| Compound | Space group | Theory | Volume [Å³ per atom] | measured |
|---|---|---|---|---|
| AlAg | Pmma, #51 | EAM (force field) | 17.0 | AlAg (R-3m): volume = 17.18 Å³/atom (diffraction) |